Computed values

trigonal In3Ga3N4As2 [P3m1] (+1% biaxial strain in the (10-10) plane) was studied in DFT (PBE), where its theoretical band gap equals 0.00 eV.
wurtzite gallium arsenide [P63mc] was studied in DFT (PBE), where its volume equals 24.0 Å³ per atom. Measurements on GaAs (F-43m) find a volume of 22.59 Å³/atom (diffraction).